Computed values

Within PET-OMAD-S+D3(BJ) (machine-learned potential), GaAlIn2O6 (No. 146) (under biaxial strain of +1.6% in the (0001) plane) is found to have a cell volume per atom of 10.9 Å^3/atom.
Mn2Sb2Te5 (No. 164) was studied in PBE+D3(BJ), where its cell length a equals 4.140 Å, its cell parameter along the c axis equals 16.69 Å, its ρ equals 6.644 g/cm^3, its mean nearest-neighbor separation equals 2.903 Å, its shortest Te nearest-neighbour distance equals 2.844 Å and its longest Te bond length in the first coordination shell equals 3.167 Å.
Al2GaInAs2Sb2 (No. 5) was studied in PW91 (remark: doubtful: it includes the strain energy of another functional's geometry), where its energy relative to the Fmm2 ordering equals -0.577 meV per atom.
Within DFT-PBEsol, Pd4SiGe3 (Pm) is found to have a density of electronic states g(E) within roughly 0.2 eV on either side of the Fermi level of 0.310 states/eV per atom.
AlB3N2P2 (No. 160) was studied in BLYP, where its electron effective mass equals 0.43 m_0.
Within DFT-PBEsol, Pb2ScPS6 (No. 225) is found to have a formation energy per atom of -0.46 eV atom⁻¹.
Sn3Ge7 (No. 160) (under biaxial strain of +2.25% in the (0001) plane, other dimensions fixed) was studied in DFT-PBE, where its density of electronic states g(E) within roughly 0.2 eV on either side of the Fermi level equals 0.129 states/eV per atom, its total energy per atom referenced to zero strain equals 9.203 meV per atom and its half-trace of the in-plane stress tensor (compression negative) equals 2.360 GPa.
Cu2Au (No. 225) was studied in DFT-PBEsol (remark: doubtful: the cell is unstable against strain in DFT), where its C11 equals 107.5 GPa, its C12 equals 126.8 GPa and its C44 equals -12.59 GPa.
cupric oxide (No. 131) (uniaxial [100] strain of +1%) was studied in DFT-PBE, where its cell parameter along the c axis equals 5.146 Å, its ρ equals 5.844 g/cm^3, its mean nearest-neighbor separation equals 1.960 Å, its shortest O nearest-neighbour distance equals 1.958 Å, its longest O bond length in the first coordination shell equals 1.967 Å and its average strain perpendicular to the loading direction equals -0.246 %. Experiment gives unstrained CuO (tenorite, C2/c) a density of 6.509 g/cm³ (299 K, X-ray density).
NiCrO4 (Cmcm) (+1% uniaxial strain along [100]) was studied in CHGNet 0.3.0 (machine-learned potential), where its total energy per atom referenced to zero strain equals 0.351 meV per atom and its stress along the uniaxial loading direction (positive for tension) equals 0.917 GPa.
sodium manganese trifluoride (No. 221) was studied in HSEsol, where its highest spin moment of any atom equals 4.588 μ_B.
Ruddlesden-Popper ZrBa2O4 (No. 139) (uniaxial [110] strain of -3%) was studied in rigid-ion Morse (force field), where its cell volume per atom equals 16.8 Å^3/atom. When unstrained ZrBa2O4 (I4/mmm) is measured, the volume is 17.16 Å³/atom (diffraction).
Mg3CdSeTe3 (No. 123) was studied in DFT-PBEsol, where its cell volume per atom equals 24.9 Å^3/atom.
Within DFT-HSE06, hexagonal Gd2O3 (P-3m1) is found to have a calculated E_gap of 5.31 eV. In the lab, Gd2O3 (bixbyite, Ia-3) shows a band gap of 5.3 eV.
Within DFT-r2SCAN, AlB3N4 (No. 215) is found to have a cell volume per atom of 7.0 Å^3/atom.
β-silicon nitride (under biaxial strain of +0.5% in the (0001) plane) was studied in DFT-PBEsol, where its cell volume per atom equals 10.6 Å^3/atom. When unstrained Si3N4 (P63/m) is measured, the volume is 10.42 Å³/atom (diffraction).